First-principles data

DFT (PBE) predicts that CaZn2 (P6/mmm) (+2% biaxial strain in the (0001) plane) has a computed energy band gap of 0.00 eV.
revPBE gives SrSnS3 (Amm2) (at 4.5 GPa) a computed energy band gap of 0.00 eV.
mBJ predicts that Ge₂O₈SiSn (Imm2, orthorhombic) (under 12 GPa pressure) has a computed energy band gap of 4.20 eV.
When CdIn2Se4 (α, P-42m) is measured, the band gap is 1.55 eV (indirect, photoconductivity). PBE0@PBE gives cadmium indium selenide (CdIn₂Se₄) (Aem2, orthorhombic) a computed energy band gap of 2.21 eV.
MS2 gives Ca2ZrTiO6 (P4/mmm) (at 9 GPa) a computed energy band gap of 2.18 eV.
hybrid DFT (HSE06) gives Cu₂Li₂S₄W (I-42m, tetragonal) a computed energy band gap of 0.00 eV.
HSE06@PBE gives CCsNSe (Pnma, orthorhombic) a computed energy band gap of 4.86 eV.
HSE06@PBE predicts that CaO₄Rh₂ (Fd-3m, cubic) (uniaxial [111] strain of +4.5%) has a computed energy band gap of 2.77 eV.
DFT (PBEsol) gives Cl₃CuNa₂ (P-3m1, trigonal) a computed energy band gap of 1.65 eV.
HSE06@PBE predicts that B₃Ga₂P₅ (Imm2, orthorhombic) (uniaxial [001] strain of +2.4%) has a computed energy band gap of 0.88 eV.
DFT (r2SCAN) predicts that cesium hexaiodostannate double perovskite (uniaxial strain ∥ [001]: +2%, transverse dimensions constant) has a computed energy band gap of 0.47 eV.
Experiment gives SiC (4H polytype, P63mc) at ambient pressure a band gap of 3.26 eV. PBE0@PBE predicts that silicon carbide (SiC) (P3m1, trigonal) (under 4.5 GPa pressure) has a computed energy band gap of 3.29 eV.
PBEsol+D3(BJ) gives AsNa (P2₁2₁2₁, orthorhombic) a computed energy band gap of 0.62 eV.
As measured, Co3S2Sn2 (R-3m) has a band gap of 0 eV (metallic, no gap). WC gives shandite-type Co₃S₂Sn₂ (NSP calculation) a computed energy band gap of 0.00 eV.
DFT (r2SCAN) predicts that Ga₃K₂Mg₃ (R3m, rhombohedral) ([11-20]–[1-100] shear strain: +3.38%) has a computed energy band gap of 0.00 eV.
DFT (r2SCAN) gives Si₅Ta₃ (P4/mmm, tetragonal) a computed energy band gap of 0.00 eV.
hybrid DFT (HSE06) predicts that Cl₆Cs₂LiSb (P4/mmm, tetragonal) has a computed energy band gap of 0.61 eV.
In the lab, HfSe2 (CdI2-type layered hexagonal, P-3m1) shows a band gap of 1.22 eV (single crystal, 300 K, optical absorption). GW (G₀W₀@PBE) predicts that hafnium diselenide (HfSe₂) (P4₂/nmc, tetragonal) has a computed energy band gap of 0.53 eV.
LAK predicts that Ge₅SiSn₄ (Imm2, orthorhombic) has a computed energy band gap of 0.00 eV.
HSE06@PBE predicts that GeN₂OSi (P2₁, monoclinic) (+2.4% isotropic strain within the (001) plane) has a computed energy band gap of 5.02 eV.
optB88-vdW gives AlInNSb (Pm, monoclinic) a computed energy band gap of 0.00 eV.
B3LYP predicts that CdZnO2 (R3m) (+1% uniaxial strain along [0001]) has a computed energy band gap of 1.68 eV.
r2SCANh predicts that La₂NiO₆Sn (P2₁/c, monoclinic) ((001) in-plane biaxial strain of +1.5%, no out-of-plane cell relaxation) has a computed energy band gap of 3.95 eV.
HSE06@PBE gives MgCdZn2S4 (P3m1) (+0.5% biaxial strain in the (0001) plane) a computed energy band gap of 2.90 eV.
WC gives Al₆AsN₅ (Cm, monoclinic) a computed energy band gap of 0.00 eV.
hybrid DFT (HSE06) predicts that normal spinel magnesium orthotitanate has a computed energy band gap of 6.30 eV.
DFT (LDA) predicts that HZO (HfZrO₄) (R-3m, rhombohedral) has a computed energy band gap of 3.41 eV.
AM05 predicts that MoO₁₂Se₃ (P4, tetragonal) (remark: doubtful: the gap is so narrow that the bands may be crossed or inverted) has a computed energy band gap of 0.10 eV.
HSEsol predicts that Ga2ScBN4 (Cm) has a computed energy band gap of 3.29 eV.
In experiments on Si0.5Ge0.5 (alloy, amorphous), the optical gap is 1.45 eV (film, hydrogenated a-Si,Ge:H, about 50 at.% Ge, glow discharge, Tauc plot). GW (G₀W₀@PBE) predicts that zincblende GeSi has a computed energy band gap of 1.04 eV.
As measured, unstrained ZnSnO3 (R-3) has a band gap of 3.7 eV (powder, optical absorption). HSE06@PBE predicts that zinc metastannate (ZnSnO₃) (R32, rhombohedral) (+1% isotropic strain within the (0001) plane) has a computed energy band gap of 2.92 eV.
In experiments on NbO2 (I41/a) at ambient pressure, the band gap is 0.88 eV. DFT (r2SCAN) predicts that rutile niobium dioxide (under 8 GPa pressure) has a computed energy band gap of 0.00 eV.